Calculated properties

* orthorhombic tridymite (SiO2) (C2221): r2SCAN meta-GGA lowest optical phonon at the zone centre (negative if imaginary) 51.06 cm⁻¹, mean electronic relative permittivity 2.153, long-wavelength refractive index (mean over directions) 1.467 [experimental value: SiO2 (amorphous): electronic permittivity 2.25; SiO2 (quartz, P3121): refractive index 1.55 (rounded)]
* Cu2SbPSe6, sheet: DFT (PBEsol) (remark: doubtful) work function 4.81 eV
* trigonal HfTi2TaN4 (P3m1), [0001]–[1-100] shear strain: +5.4%: DFT (PBE) calculated band gap 0.00 eV
* TaNbCN (R3m), +2% biaxial strain in the (0001) plane, other dimensions held: DFT (PBEsol) mean distance to the nearest neighbour 2.207 Å, shortest distance from Ta to its first shell of neighbours 2.180 Å, longest distance from Ta to its first shell of neighbours 2.273 Å
* monoclinic ordered PdSe1.5S0.5 (P2_1), ε_biax = +0.75% in the (001) plane: rev-vdW-DF2 volume 20.6 Å³ per atom
* hexagonal ordered GaSe0.5S0.5 (P6_3mc): PBE+D3(BJ) volume 23.2 Å³ per atom
* rhombohedral GaS (R-3m): PBE+D3(BJ) lattice constant a 3.616 Å, lattice constant c 23.08 Å, density 3.880 g/cm³, mean distance to the nearest neighbour 2.358 Å, shortest distance from S to its first shell of neighbours 2.358 Å, longest distance from S to its first shell of neighbours 2.358 Å [experimental value: a = 3.605, c = 23.45 Å (3-layer polytype, powder X-ray diffraction); GaS (hexagonal (lamellar), P63/mmc): density 3.86 g/cm³]
* tetragonal BaAg2Se2 (I4/mmm): PBE+D3 volume 24.5 Å³ per atom